First-principles data

At the r2SCAN level, Pb₃BaLi₂ (P6/mmm) shows a V/N of 28.5 A^3/atom.
According to PBE+D3, C2S4F2 (P-1) has a V/N of 19.4 A^3/atom.
According to HSE06, Al₃Ga₂Li₅O₁₀ (R3m) has a theoretical electronic band gap of 6.67 eV.
According to r2SCAN, Sn₅Y₂ (Pmmn) has a heat of formation of -0.55 eV atom⁻¹.
At the r2SCAN level, CrSrTeF (P4/nmm) shows a volumetric mass density of 5.43 g/cc, an energy relative to competing phases of 85 meV per atom and a cohesive energy (E_coh) of 4.22 eV atom⁻¹.
According to PBE, CoVP (Pnma) (spin-restricted) has a bulk modulus B of 237 GPa.
At the r2SCAN level, IrKB (P6₃/mmc) shows a bulk modulus B of 85 GPa.
According to PBE, Ga₂Mn₂S₅ (P-3m1) has a magnetic moment per atom of 0.00 μB per atom.
At the r2SCAN level, the ZnCu₂NiSb₂ (0001) surface (R3m) (spin-restricted) shows a surface energy of 0.81 J/m2.
At the r2SCAN+rVV10 level, ScYSb (P4/nmm) (remark: the magnetic order is undecided) shows a magnetic moment per atom of 0.11 μB per atom.
According to r2SCAN, Ni₂Mg₅LiO₈ (P4/mmm) has a V/N of 8.9 A^3/atom.
At the r2SCAN+rVV10 level, CoS (F-43m) shows a heat of formation of -0.36 eV atom⁻¹. Experimentally, CoS (P63/mmc) has a formation enthalpy of -82.8 kJ/mol.
At the r2SCAN+D4 level, HgHfN2 (R-3m) shows a heat of formation of -0.86 eV atom⁻¹.
According to HSE06, NaLi₃S₂O₈ (C2/m) has a theoretical direct gap Eg^dir of 8.20 eV and a volumetric mass density of 2.63 g/cc.
According to r2SCAN, LaKO₂ (P6₃/mmc) has a V/N of 17.9 A^3/atom. When LaKO2 (R-3m) is measured, the volume is 18.49 Å³/atom (diffraction).
According to r2SCAN+rVV10, Ti₂ClF₇ (Cm) has a magnetic moment per atom of 0.00 μB per atom.